{"compound": "MoCu4", "space_group": "No. 166", "method": "AM05", "density of states within about 0.2 eV of the Fermi level [states/eV per atom]": 0.505}
{"compound": "L21 TiCu2Al", "system": "+2% biaxial strain in the (110) plane", "method": "HSE06", "density of states within about 0.2 eV of the Fermi level [states/eV per atom]": 0.345, "mean Fermi velocity [10⁵ m/s]": 6.274, "energy relative to the unstrained cell [meV/atom]": 8.892, "mean in-plane stress, positive in tension [GPa]": 5.005}
{"compound": "TaMo6", "space_group": "No. 166", "method": "LDA (VWN)", "density of states within about 0.2 eV of the Fermi level [states/eV per atom]": 0.517}
{"compound": "GeSn4C", "space_group": "No. 8", "system": "at 3 GPa", "method": "HSE06", "density of states within about 0.2 eV of the Fermi level [states/eV per atom]": 0.095}
{"compound": "Sn3PbSi2", "space_group": "No. 44", "system": "on the lattice of Sn3GeSi2", "method": "SG4", "density of states within about 0.2 eV of the Fermi level [states/eV per atom]": 0.058}
{"compound": "Zr2CN", "space_group": "No. 141", "method": "HSE06", "density of states within about 0.2 eV of the Fermi level [states/eV per atom]": 0.195}
{"compound": "FeAu3", "space_group": "No. 139", "measured": "FeAu3 (alloy, Fm-3m): ordered moment = 3 μB (for Fe, SQUID magnetometry)", "method": "LDA", "density of states within about 0.2 eV of the Fermi level [states/eV per atom]": 1.162, "mean Fermi velocity [10⁵ m/s]": 2.513, "spin polarisation near the Fermi level [%]": -75.42, "largest spin moment on one atom [μB]": 2.982}
{"compound": "Nb5Ir", "space_group": "No. 65", "system": "on the lattice of V5Ir", "method": "r2SCAN-L", "density of states within about 0.2 eV of the Fermi level [states/eV per atom]": 0.615}
{"compound": "W3Si4", "space_group": "No. 139", "system": "+2.25% shear strain between [110] and [001]", "method": "rSCAN", "density of states within about 0.2 eV of the Fermi level [states/eV per atom]": 0.177}
{"compound": "EuAs2O4I", "space_group": "No. 123", "method": "r2SCAN", "density of states within about 0.2 eV of the Fermi level [states/eV per atom]": 0.383, "spin polarisation near the Fermi level [%]": 72.87, "largest spin moment on one atom [μB]": 6.002}
{"compound": "RuAg4", "space_group": "No. 166", "system": "on the lattice of RuPt4", "method": "r2SCAN+rVV10", "density of states within about 0.2 eV of the Fermi level [states/eV per atom]": 0.469, "spin polarisation near the Fermi level [%]": -31.00}
{"compound": "Cu2Te2S", "space_group": "No. 12", "system": "-3% biaxial strain in the (001) plane", "method": "HSE06", "density of states within about 0.2 eV of the Fermi level [states/eV per atom]": 0.296, "energy relative to the unstrained cell [meV/atom]": 7.118, "mean in-plane stress, positive in tension [GPa]": -1.625}
{"compound": "TiMo6", "space_group": "No. 166", "method": "GAM", "density of states within about 0.2 eV of the Fermi level [states/eV per atom]": 0.501}
{"compound": "Hf3CP2", "space_group": "No. 71", "method": "OFR2", "density of states within about 0.2 eV of the Fermi level [states/eV per atom]": 0.343}
{"compound": "SrYPtGa", "space_group": "No. 38", "system": "on the lattice of CaYPtGa", "method": "r2SCAN+SOC", "density of states within about 0.2 eV of the Fermi level [states/eV per atom]": 0.807, "mean Fermi velocity [10⁵ m/s]": 2.851}
{"compound": "TaNb3Se2", "space_group": "No. 99", "system": "+1.5% biaxial strain in the (001) plane", "method": "vdW-DF-cx", "density of states within about 0.2 eV of the Fermi level [states/eV per atom]": 0.561, "energy relative to the unstrained cell [meV/atom]": 9.156, "mean in-plane stress, positive in tension [GPa]": 5.166}
{"compound": "Ta2AlC MAX phase", "system": "+2.4% biaxial strain in the (10-10) plane", "method": "LDA", "density of states within about 0.2 eV of the Fermi level [states/eV per atom]": 0.354}
{"compound": "SrPtGa2Si", "space_group": "I4mm", "system": "on the lattice of SrPtAl2Si", "method": "optB88-vdW", "density of states within about 0.2 eV of the Fermi level [states/eV per atom]": 0.389}
{"compound": "AgInSn", "space_group": "P63mc", "method": "r2SCAN", "density of states within about 0.2 eV of the Fermi level [states/eV per atom]": 0.437, "Drude plasma energy (mean over directions) [eV]": 7.226, "Drude plasma energy (in the basal plane) [eV]": 7.296, "Drude plasma energy (along c) [eV]": 7.084, "resistivity times mean free path, ρλ (mean over directions) [10⁻¹⁶ Ω m²]": 10.20, "resistivity times mean free path, ρλ (in the basal plane) [10⁻¹⁶ Ω m²]": 10.30}
{"compound": "TiPt2S2Se4", "space_group": "No. 156", "system": "at 2 GPa", "method": "HSE06+D3(BJ)", "density of states within about 0.2 eV of the Fermi level [states/eV per atom]": 0.143}
{"compound": "Fe4GaAlSn2", "space_group": "No. 47", "method": "PBEsol", "density of states within about 0.2 eV of the Fermi level [states/eV per atom]": 0.922, "spin polarisation near the Fermi level [%]": -33.27, "shear modulus (Hill average) [GPa]": 97.30, "Young's modulus (Hill average) [GPa]": 247.8, "largest spin moment on one atom [μB]": 0.397, "Poisson's ratio (Hill average)": 0.273}
{"compound": "MgScZr", "space_group": "No. 107", "method": "LDA+SOC", "density of states within about 0.2 eV of the Fermi level [states/eV per atom]": 0.758, "mean Fermi velocity [10⁵ m/s]": 3.029}
{"compound": "YRu2GeSi", "space_group": "No. 107", "method": "WC", "remark": "doubtful: the average over energy may be far from the value at the Fermi level itself, and can even change the other way", "density of states within about 0.2 eV of the Fermi level [states/eV per atom]": 0.514}
{"compound": "SrNiZnGa", "space_group": "No. 160", "method": "HSE06", "density of states within about 0.2 eV of the Fermi level [states/eV per atom]": 0.430, "mean Fermi velocity [10⁵ m/s]": 5.901, "shear modulus (Hill average) [GPa]": 22.28, "Young's modulus (Hill average) [GPa]": 58.81, "elastic constant C11 [GPa]": 124.9, "elastic constant C12 [GPa]": 49.95}